[r2SCAN meta-GGA] Ag10Si4O13 (P-1), (001) surface: surface energy σ = 0.51 J m-2
[r2SCAN meta-GGA] Ga2ZnPbCaGeO8 (Pc): cell volume per atom = 13.7 Å^3/atom
[r²SCAN+rVV10] Mn4SnBi3 intermetallic (P63/mmc): shear modulus μ = 30 GPa, E = 77 GPa
[r2SCAN meta-GGA] Sr2SnO4 (Cmce): ρ = 5.71 g/cm^3, ΔE vs. competing phases = -10 meV per atom, cohesive energy Ec = 5.24 eV/atom
[r2SCAN meta-GGA] NiPd3Cu2In2 (Fmmm), (101) surface, no spin: surface energy σ = 1.45 J m-2
[DFT (PBEsol)] Zr30In5CBi18 (P-31m): ρ = 9.83 g/cm^3, ΔE vs. competing phases = 22 meV per atom, electronic density of states at the Fermi level N(EF) = 0.46 per eV per atom
[r²SCAN+rVV10] lanthanum gallium selenide (La3GaSe6) (Cmc21), (111) surface: surface energy σ = 0.68 J m-2
[r²SCAN+rVV10] AcSCl (Pnma): enthalpy of formation = -2.74 eV/atom
[r2SCAN meta-GGA] strontium silicide (SrSi) (I41/acd): enthalpy of formation = -0.43 eV/atom [experimental value: SrSi (Cmcm): formation enthalpy -103.4 kJ/mol (powder, 298 K, Knudsen effusion mass spectrometry and weight loss)]
[r2SCAN meta-GGA] MoBe2 intermetallic (I4/mmm): E_form of the lowest-energy stoichiometric antisite pair = -1.63 eV
[r2SCAN meta-GGA] Pd2GaSi (P21), (102) surface: surface energy σ = 0.98 J m-2
[r2SCAN meta-GGA] Ir3RuSrCsSi2As2 (Pmm2): enthalpy of formation = -0.73 eV/atom